At the MS2 level, wurtzite HgSe (P63mc) shows a volume per atom of 29.3 Å^3/atom. In the lab, HgSe (F-43m) shows a volume of 28.07 Å³/atom (diffraction). At the SevenNet-0 (machine-learned potential) level, ordered GaAs0.5Sb0.5 (Fdd2, no. 43) (atomic ordering with I-4 symmetry) shows a volume per atom of 26.7 Å^3/atom. According to DFT-PBEsol, coloradoite (HgTe) ((110) in-plane biaxial strain of -2%) has a volume per atom of 33.8 Å^3/atom. In the lab, unstrained HgTe (F-43m) shows a volume of 33.70 Å³/atom (diffraction). According to optB88-vdW, B2 W0.5Mo0.5 ((001) in-plane biaxial strain of -1%) has a volume per atom of 15.7 Å^3/atom. At the DFT-PBEsol level, wurtz-stannite Cu2MgS4Si ((001) in-plane biaxial strain of -1%) shows a volume per atom of 18.1 Å^3/atom. Experimentally, unstrained Cu2MgS4Si (Pmn21) has a volume of 18.83 Å³/atom (293 K, diffraction). According to BLYP, BiO6Sr3 (R-3, no. 148) has a volume per atom of 17.9 Å^3/atom. According to PBEsol+D3(BJ), defect chalcopyrite Ga2HgSe4 (I-4, no. 82) has a volume per atom of 24.1 Å^3/atom. According to hybrid DFT (HSE06), ordered GaP0.875Sb0.125 (I-42m, no. 121) ((001) in-plane biaxial strain of +1.6%) has a volume per atom of 21.6 Å^3/atom. According to HSE06+D3, GaNbF8 (Cmmm) (remark: doubtful: two programs disagree under rev-vdW-DF2) has a volume per atom of 13.0 Å^3/atom. According to PET-OMat-S (machine-learned potential), VPt8 (I4/mmm) has a volume per atom of 15.3 Å^3/atom. At the Stillinger-Weber (force field) level, Hg3ZnS2Se2 (Cmm2) shows a volume per atom of 25.2 Å^3/atom. At the SG4 level, Cs2SiS3 (C2/m) shows a volume per atom of 33.1 Å^3/atom.